Crystal	Space group	Case	Theory	Remark	Result	experiment
NbVO5	Cm	(010) surface, 3.7 Å film	PBE0+D3(BJ)-ATM	-	ionization energy 8.31 eV	-
α-LiGaO2	R-3m	-	DFT (PBEsol)	-	average volume per atom 8.8 Å³ per atom	LiGaO2 (Pna21): volume = 10.75 Å³/atom (diffraction)
HfPtSSe3	Pm, #6	nanosheet, 1 layer thick	PBE+D3(BJ)	-	computed minimum direct energy gap 0.784 eV	-
Bi4Sb2STe8	C2/m	sheet, 1 layer	r2SCAN+rVV10	-	formation energy -0.18 eV per atom	-
B27 TiSi	-	-	DFT (LDA)	-	mean density of states in a window of roughly ±0.4 eV centred on E_F 0.422 states/eV per atom	-
CdZn2Se3	P63mc, #186	point defect Ga_Zn (site 1 of 2), 1 of 12 replaced	DFT (PBEsol)	-	lattice parameter a 4.091 Å; cell length c 20.30 Å; average distance from the impurity site to the 4 nearest atoms 2.513 Å; relative variation of the volume per atom 1.347 %	-
TiWAl6	P4/mmm, #123	neutral point defect Ti_W, 32 atoms per supercell	DFT (PBE)	-	average outward displacement of the defect's nearest neighbors -0.007 Å; maximum host-atom displacement Δr_max 0.014 Å	-
SnCSi	P3m1, #156	neutral point defect Sn_Si (3-fold site), 24 atoms per supercell	DFT (PBEsol)	-	average outward displacement of the defect's nearest neighbors 0.117 Å; maximum host-atom displacement Δr_max 0.180 Å	-
MoGaAs	Fmm2, #42	neutral point defect v_Mo, (110)-oriented, in-plane biaxial strain of +0.8%, supercell size 27 atoms	rev-vdW-DF2	-	mean density of states in a window of roughly ±0.4 eV centred on E_F 0.298 states/eV per atom	-
BN	-	S substituting for N in a sheet, 1 in 16	DFT (PBEsol)	doubtful	electron affinity 2.51 eV	-
Al6C3N2	R-3m, #166	neutral point defect v_C (4-fold site), 33 atoms per supercell	DFT (LDA)	doubtful	net magnetic moment of the simulation cell (spin only) 0.000 μ_B	-
ordered Hf0.5Ti0.5O2	Pc, #7	-	DFT (r2SCAN)	doubtful: it includes the strain energy of another functional's geometry	formation energy -3.55 eV per atom	HfTiO4 (orthorhombic alpha-PbO2 type, disordered, Pbcn): formation enthalpy = -2034 kJ/mol (powder, 298 K, oxide-melt solution calorimetry with tabulated oxide enthalpies)
GeSi2(010) slab	Imma, #74	film thickness: 17.5 Å, termination: H	HSE06@PBE	-	computed minimum direct energy gap 1.331 eV	-
ZnAl2SiO6	P-3m1, #164	neutral point defect Al_Zn, 40 atoms per supercell	PBE+D3(BJ)	-	average outward displacement of the defect's nearest neighbors -0.152 Å; maximum host-atom displacement Δr_max 0.153 Å	-
ZnSiO3	C2/m, #12	-	DFT (PBEsol)	without LO-TO splitting	ω_max(Γ) 908 cm⁻¹	-
SnSi4C3Ge2	P3m1, #156	neutral point defect v_Ge (3-fold site), 30 atoms per supercell	GFN1-xTB (tight binding)	-	mean density of states in a window of roughly ±0.4 eV centred on E_F 0.165 states/eV per atom	-